With PBEsol, we obtain for Ag2 Co1 Cu1 [Pmm2, #25] (at 12 GPa) a net magnetic moment μ of 0.38 μB/atom.
With PBE+D3(BJ), we obtain for Mo2 Se7 Te1 W2 [P3m1, #156] a unit-cell edge length a of 3.305 Å, a lattice constant c of 25.77 Å, a ρ<sub>calc</sub> of 8.444 g/cm3, a mean distance to the closest neighbouring atom of 2.549 Å, a minimum first-shell distance around W of 2.540 Å and a maximum first-shell W–neighbour separation r<sub>max</sub> of 2.541 Å.
With LDA, we obtain for ZrMoN2 [C2/m] (+1.6% biaxial strain in the (001) plane) a theoretical bandgap energy of 0.00 eV.
With SevenNet-0 (machine-learned potential), we obtain for Nb1 Si8 Ti3 [Amm2, #38] a B<sub>0</sub> of 135 GPa.
With LAK, we obtain for rhodochrosite (manganese(II) carbonate) [R-3c, rhombohedral] a theoretical direct band gap of 3.505 eV.
With r2SCAN, we obtain for LaH2F [P6/mmm] a cell volume per atom of 17.6 Å³ per atom.
Calculations on O3 Sr1 Zr1 [P4mm, #99] with PW91 (remark: doubtful: it includes the strain energy of another functional's geometry) yield a total-energy difference E − E_Amm2 of -0.76 meV/atom.
Calculations on Ag1 Co1 Cu6 [P4/mmm, #123] (-2% biaxial strain in the (001) plane) with PBE (remark: doubtful) yield a perpendicular strain ε<sub>⊥</sub> along the (001) normal of 2.817 %.
Calculations on rock-salt YP [Fm-3m] with r2SCAN yield a formation enthalpy of -1.89 eV/atom. When it is measured, the formation enthalpy is -73.7 kcal/mol (NaCl type).
Calculations on Ba2 S3 [I4<sub>1</sub>md, #109] (+1.5% uniaxial strain along [001]) with HSE06@PBE yield a theoretical bandgap energy of 2.55 eV.
With PET-OMAD-S (machine-learned potential), we obtain for Co1 Ge2 Pd1 Pt2 Si2 [I4mm, #107] (+1% biaxial strain in the (001) plane) an energy difference ΔE with respect to the unstrained lattice of 2.135 meV/atom and an average in-plane normal stress (+ tensile, − compressive) of 2.372 GPa.
With PBE+U, we obtain for Ga2 Gd4 Pd4 Si1 [C2/c, #15] a formation enthalpy of -0.82 eV/atom.
With PBE, we obtain for As4 La1 Ru4 Y1 [C2/m, #12] (on the lattice of LaYRu4P4) a density of states N(E) averaged over approximately E<sub>F</sub> ± 0.2 eV of 0.441 states/eV per atom.
Calculations on MgH2 [Pnma] with r2SCAN yield a theoretical bandgap energy of 2.46 eV.
With PBEsol, we obtain for Na1 O3 Ta1 [R-3, #148] a cell volume per atom of 12.8 Å³ per atom. In experiments on Na1 O3 Ta1 (Pnma), the volume is 12.54 Å³/atom (diffraction).
Calculations on an ultrathin sheet of Al1 H1 O2 with r²SCAN+D4 (remark: doubtful: the differences between the cells may be largely numerical noise or rounding) yield a CBM effective mass of 0.68 m₀.